First-principles data

Crystal; Symmetry; Case; expt.; Method; Remark; Result
ScNbC2; R-3m; +0.5% biaxial strain in the (0001) plane; -; PBE; -; "a 3.218 Å; lattice constant c 15.87 Å; density 5.665 g/cc; mean distance to the closest neighbouring atom 2.260 Å; distance from carbon to the closest atom in its first coordination shell 2.238 Å; longest C–neighbour distance in the first coordination sphere 2.325 Å"
rhombohedral In2CS; R3m; -; -; PBE; without LO-TO splitting; maximum zone-center phonon frequency (no LO-TO splitting) 509 cm⁻¹
trigonal TiSiC2; P3m1; -; -; PBE; -; compression modulus 182 GPa
zinc-blende InSb; F-43m; -; volume 33.85 Å³/atom (diffraction); LDA; -; V/N 33.2 Å³ per atom
tetragonal LiPt6Pd; P4/mmm; -; -; PET-OMat-S (machine-learned potential); without LO-TO splitting; maximum zone-center phonon frequency (no LO-TO splitting) 373 cm⁻¹
orthorhombic silver sulfide; Cmcm; (100) in-plane biaxial strain of +2.4%; unstrained Ag2S (acanthite, P21/c): density 7.22 g/cm³ (measured density); PBEsol; -; "a 4.572 Å; lattice parameter b 7.105 Å; lattice constant c 7.370 Å; density 6.875 g/cc; mean distance to the closest neighbouring atom 2.412 Å; distance from silver to the closest atom in its first coordination shell 2.383 Å"
monoclinic PtNiGe; Pm; under biaxial strain of +1.6% in the (010) plane, other dimensions fixed; -; MS2; -; density of states within about 0.4 eV of the Fermi energy 0.302 states/eV per atom
cubic In2Pb; Fd-3m; -; -; PET-OMat-S (machine-learned potential); without LO-TO splitting; maximum zone-center phonon frequency (no LO-TO splitting) 166 cm⁻¹
cubic ScZrIr4; F-43m; -; -; PET-OMat-S (machine-learned potential); -; ΔHf -0.73 eV per atom
monoclinic CoPt2NiAl4; Pm; -; -; revPBE; -; density of states within about 0.2 eV of the Fermi energy 0.424 states/eV per atom
trigonal ordered SnSSe0.5Te0.5; P3m1; under biaxial strain of +2% in the (0001) plane, other dimensions fixed; -; r²SCAN+rVV10; -; density of states within about 0.2 eV of the Fermi energy 0.214 states/eV per atom
rhombohedral ordered Ba0.5Sr0.5O; R-3m; under biaxial strain of -3.6% in the (11-20) plane, other dimensions fixed; -; PBEsol; -; "mean distance to the closest neighbouring atom 2.536 Å; distance from barium to the closest atom in its first coordination shell 2.635 Å; longest Ba–neighbour distance in the first coordination sphere 2.673 Å"